First-principles data

We ran r²SCAN+U+rVV10 on (H<sub>3</sub>O)Fe<sub>2</sub>O(AsF<sub>5</sub>)(AsF<sub>6</sub>)<sub>3</sub>F<sub>2</sub> (P2<sub>1</sub>/m) and found that its calculated band gap is 3.34 eV.
We ran r²SCAN+D4 on Zr2SBr2 (R-3m) and found that its crystal density is 5.59 g/cm^3, its energy above the convex hull of competing phases is 105 meV atom⁻¹ and its DOS at the Fermi level is 0.07 per eV per atom.
When Ge3Se7 (C2) is calculated with r²SCAN+rVV10, the formation energy from the elements is -0.26 eV atom⁻¹.
When AuAl<sub>5</sub>Si<sub>4</sub> (P3) is calculated with r²SCAN, the total magnetic moment per atom is 0.00 Bohr magnetons per atom.
We ran r²SCAN on GeIrO<sub>3</sub> (Pm) and found that its total magnetic moment per atom is 0.00 Bohr magnetons per atom.
When Cu<sub>2</sub>Ti<sub>2</sub>O<sub>5</sub> (P-1) is calculated with r²SCAN, the crystal density is 4.85 g/cm^3, the energy above the convex hull of competing phases is 42 meV atom⁻¹ and the cohesive energy is 5.83 eV atom⁻¹.
When the (103) face of RbSb (P2<sub>1</sub>2<sub>1</sub>2<sub>1</sub>) is calculated with r²SCAN+rVV10 (remark: may be polar), the surface formation energy is 0.34 J/m^2.
We ran r²SCAN+rVV10 on Bi<sub>2</sub>RuO<sub>6</sub> (Cm) and found that its V/N is 12.8 Å³ per atom.
When K<sub>2</sub>TiAs<sub>2</sub> (Ibam) is calculated with r²SCAN, the shear modulus is 10 GPa and the Young's modulus is 26 GPa.
When YNbO3 (Pnma) is calculated with r²SCAN, the crystal density is 6.21 g/cm^3, the energy above the convex hull of competing phases is 237 meV atom⁻¹ and the cohesive energy is 6.86 eV atom⁻¹.
When Ca<sub>2</sub>MnOsO<sub>6</sub> (P2<sub>1</sub>/c) is calculated with r²SCAN+U, the formation energy from the elements is -2.38 eV atom⁻¹.
We ran r²SCAN on PdNbO<sub>4</sub> (P2<sub>1</sub>/c) and found that its site magnetic moment (max.) is 0.56 μB, its μ<sub>0M</sub> is 0.00 T and its E(lowest non-FM order) − E(FM) is -20 meV per magnetic atom.
When CaCu<sub>4</sub>O<sub>3</sub> (Pmmm) is calculated with r²SCAN, the calculated band gap is 0.00 eV.
We ran r²SCAN+rVV10 on BiPtTiO<sub>6</sub> (P-3) and found that its V/N is 12.1 Å³ per atom.
When tetragonal YPO<sub>4</sub> is calculated with r²SCAN+rVV10, the V/N is 11.9 Å³ per atom. In the lab, it shows a volume of 11.87 Å³/atom (diffraction).
When the (100) surface of Th4AuAs3 (Pm-3m) is calculated with r²SCAN+rVV10, the surface formation energy is 1.10 J/m^2.